Computed values

formula, symmetry, system, theory, result, measured
trigonal KZn2ON, "P3m1, trigonal", temperature: 300, "Boltzmann equation in PET-MAD, on a structure that the potential relaxed and DFT didn't", "isotropic average of the lattice thermal conductivity κl at 300 K from MLP-based BTE calculations 6.78 W/(m·K); highest principal lattice thermal conductivity at 300 K from the Peierls–Boltzmann equation with a machine-learned force field 8.15 W/(m·K); LTC in the most thermally resistive direction at 300 K from the phonon Boltzmann equation with MLIP force constants 4.06 W/(m·K); lattice thermal conductivity anisotropy ratio κ_max/κ_min at 300 K (BTE, machine-learned potential) 2.01; average isotopically pure lattice thermal conductivity at 300 K (BTE, machine-learning potential) 6.98 W/(m·K); phonon ⟨Γ/ω⟩ at 300 K (MLIP, BTE) 2.5 %", -
Ir2Pt2Be5, I4/mmm, -, "r2SCAN+rVV10, from the Fermi surface", mean plasma energy ħω_p 5.73 eV, -
tetragonal Nb2MoB2, "P4/mbm, tetragonal", -, anisotropic Eliashberg theory in PBEsol, Tc obtained by solving the anisotropic Eliashberg equations 0.0 K, -
SrSn3F8, P4mm, -, r2SCAN+rVV10, volume 15 Å^3/atom, -
K3WOHS4, Pmn21, -, r2SCAN+rVV10, ΔEf -1.3 eV atom⁻¹, -
monoclinic Na2H(OH), "Cm, monoclinic", -, r²SCAN, calculated Eg^dir 4.85 eV, -
NaCl-type ZrS, -, -, r²SCAN, ΔEf -1.6 eV atom⁻¹, -
trigonal NaSrFeF6, "P3, trigonal", -, r2SCAN+U, largest atomic magnetic moment 4.09 μB; magnetization 0.00 T; FM stabilisation energy against the most favourable competing order -1 meV per magnetic atom, -
monoclinic SbPSe3, "Cc, monoclinic", -, r2SCAN+rVV10, calculated Kane parameter Ep for the transition across the lowest direct bandgap 0.66 eV, -
cubic LaRu, "Pm-3m, cubic", -, r2SCAN+rVV10, magnetic moment per atom 0.0 μ_B/atom, -
rhombohedral BaTeO3, "R3m, rhombohedral", -, HSE06, calculated electronic band gap 2.9 eV, "BaTeO3 (P21/m): optical gap = 3.8 eV (from a Tauc plot for direct transitions, at an unstated temperature, by diffuse reflectance, on a powder)"
orthorhombic BaSi2As2Te2, "Cccm, orthorhombic", -, r²SCAN, magnetic moment per atom 0.0 μ_B/atom, -
orthorhombic MgInSn4, "Pmmm, orthorhombic", -, r²SCAN, calculated electronic band gap 0.0 eV, -
trigonal Ga2AlO2, "P-3m1, trigonal", -, r2SCAN+rVV10, volume 12 Å^3/atom, -
orthorhombic MgAl2F8, "C222, orthorhombic", -, r2SCAN+rVV10, volume 13 Å^3/atom, -
rutile TaO2, -, -, r2SCAN+rVV10, smallest principal value of ħω_p 3.01 eV; planar-surface αs 53 %; plasmonic quality factor −ε1/ε2 at 633 nm 1.09; reflectivity R(λ = 633 nm) 36 %, -
rhombohedral Li2ZnIn2, "R-3m, rhombohedral", -, r²SCAN, magnetic moment per atom 0.0 μ_B/atom, -
orthorhombic Ac2HfO5, "Pnma, orthorhombic", -, r²SCAN, calculated Eg^dir 4.35 eV, -
Cs2NaSbCl6 double perovskite, Fm-3m, -, r2SCAN+rVV10, electron effective mass for density of states calculations 1.63 m_e; effective electron mass mn* in the direction of lowest mass 0.63 m_e; effective electron mass mn* in the direction of largest mass 0.63 m_e; interband spacing to the next-higher band at the electron band edge 1.00 eV; hole density-of-states effective mass 8.39 m_e; minimum eigenvalue of the hole effective-mass tensor 2.48 m_e, -
tetragonal Ac2ZnO4, "I4/mmm, tetragonal", -, r²SCAN, conduction-band effective mass 0.50 m_e, -
orthorhombic CaRh2PtB2, "Cmmm, orthorhombic", -, r²SCAN, crystal density 9.60 g/cm³; energy relative to competing phases 50 meV/atom; crystal binding energy relative to isolated atoms 5.83 eV atom⁻¹; Fermi-level density of states 0.43 per eV per atom, -
orthorhombic CaSiH, "Cmcm, orthorhombic", -, r2SCAN+rVV10, crystal density 2.31 g/cm³; energy relative to competing phases 69 meV/atom; crystal binding energy relative to isolated atoms 3.63 eV atom⁻¹; Fermi-level density of states 0.22 per eV per atom, -
Y2O2S, Immm, -, HSE06, calculated Eg^dir 4.48 eV, -
monoclinic GeSeS, "Cc, monoclinic", -, HSE06, volume 27 Å^3/atom, -